DFT results

We ran PET-OMat-S (machine-learned potential) on SrIn2Ag (space group #123) (under uniaxial strain of +3% in the [100] direction) and found that its volume per atom is 26.7 Å^3/atom.

When ordered Ga1.5Al0.5O3 (space group #8) (under uniaxial strain of +1.2% in the [100] direction) is calculated with CHGNet 0.3.0 (machine-learned potential), the volume per atom is 10.6 Å^3/atom.

When BaPbTi2O6 (space group #107) (biaxial ε_∥ = -0.8%, (001) plane) is calculated with PBEsol, the lattice parameter a is 5.509 Å, the c-axis length is 8.373 Å, the calculated density is 7.009 g/cc, the average distance from each atom to its closest neighbor is 2.032 Å, the minimum first-shell distance around Ba is 2.749 Å and the longest Ba–X distance (X = first-shell neighbor) is 2.978 Å.

We ran PBE on Cd2SSe (space group P3m1) and found that its calculated density is 4.981 g/cc, its average distance from each atom to its closest neighbor is 2.610 Å, its lattice parameter a is 4.293 Å, its c-axis length is 14.03 Å and its mean distance between the cadmium site and the 4 closest atoms is 2.630 Å.

We ran r2SCAN+rVV10 on DySnPBr (space group #160) (remark: doubtful) and found that its electronic density of states near the Fermi level (within about 0.2 eV) is 0.930 states/eV per atom and its spin polarization near E_F is -60.08 %.

We ran SevenNet-l3i5 (machine-learned potential) on Pb2BiTaS6 (space group #12) and found that its modulus of rigidity (Hill average) is 12.61 GPa, its VRH Young's modulus is 35.07 GPa, its VRH Poisson's ratio is 0.390, its speed of sound (longitudinal, polycrystalline) is 3.292 km s⁻¹, its transverse sound velocity v_t of the polycrystalline aggregate is 1.397 km s⁻¹ and its Debye temperature derived from elastic moduli is 159.5 K.

When Cd5S2SeTe2 (space group #160) is calculated with PBEsol, the volume per atom is 29.1 Å^3/atom.

Measurements on CsCdCl3 (P63/mmc) find an optical gap of 4.75 eV (optical absorption). We ran r2SCAN0 on cubic CsCdCl3 (space group Pm-3m) and found that its calculated minimum vertical band gap is 4.738 eV.

When half-Heusler ScNiSb (space group F-43m) is calculated with PBE (remark: without LO-TO splitting), the ω_max(Γ) is 235 cm-1.

When FeNbS4 (space group #10) is calculated with r2SCAN, the calculated band gap is 0.00 eV.

We ran PBEsol on ordered Cd0.5Hg0.5S (space group #115) (biaxial ε_∥ = -0.75%, (001) plane) and found that its strain energy per atom is 0.427 meV atom⁻¹ and its mean in-plane stress (negative in compression) is -0.336 GPa.

We ran BLYP on In3PAsSb (space group #156) ([1-100]–[0001] shear strain: +1.5%) and found that its calculated band gap is 0.00 eV.